formula & symmetry & theory & calculated electronic band gap [eV] & expt. \\
\hline
Nb2Fe3Al & P63/mmc & r2SCAN meta-GGA & 0.00 & - \\
GeLi$_2$S$_4$Sr & I$\bar{4}$2m, #121 & r2SCAN meta-GGA & 2.56 & optical gap 3.75 eV (at an unstated temperature, from the absorption edge) \\